DFT results

In2Cu3SnSb3 in Cm, -3% strain applied along the [010] axis
functional: r2SCAN meta-GGA
V/N: 22.4 Å3/atom

Zr3Ru3Si2Ge in P-6
functional: DFT (PBEsol)
V/N: 15.8 Å3/atom

coesite (silicon dioxide), -1.6% isotropic strain within the (010) plane
functional: r2SCAN meta-GGA
V/N: 11.2 Å3/atom
lab value: unstrained SiO2 (C2/c): volume = 12.71 Å³/atom (diffraction)

Fe2NiRhGe8 in Immm
functional: DFT (PBEsol)
V/N: 17.2 Å3/atom

SrAg2SnS3Se in P1, +0.75% strain applied along the [010] axis
functional: r2SCAN meta-GGA
V/N: 24.9 Å3/atom

HfNiC2 in P4/nmm
functional: r2SCAN meta-GGA
V/N: 10.0 Å3/atom

Y7LuC3N in R3m, at 1.5 GPa
functional: r2SCAN meta-GGA
V/N: 21.7 Å3/atom

PbGe3 in P-4m2
functional: BLYP
V/N: 31.1 Å3/atom

Ag4Al3 in I4mm, +2.4% biaxial strain in the (001) plane
functional: PET-OMAD-S (machine-learned potential)
V/N: 16.5 Å3/atom

ZrCrSb in Pnma
functional: HSE06 hybrid DFT
V/N: 20.1 Å3/atom

CuZn2P2O8 in P-1, -2.4% isotropic strain within the (100) plane
functional: r2SCAN meta-GGA
V/N: 10.7 Å3/atom

V4InAlC2 in P-6m2, external pressure of 3 GPa
functional: DFT (PBEsol)
V/N: 12.2 Å3/atom

B2 PdAl in Pm-3m, -0.8% biaxial strain in the (001) plane
functional: optB88-vdW
remark: doubtful: the k-mesh, or the interpolation on it, may be too coarse
V/N: 14.6 Å3/atom

Mn4Co2GaSi in P-4m2, +1.2% isotropic strain within the (001) plane
functional: DFT (PBEsol)
remark: doubtful
V/N: 11.1 Å3/atom

MoVTe4 in P-3m1, -2% biaxial strain in the (0001) plane
functional: r2SCAN+rVV10
V/N: 25.3 Å3/atom

Ca2Nb2SnGe in Cmcm
functional: SevenNet-l3i5 (machine-learned potential)
V/N: 23.5 Å3/atom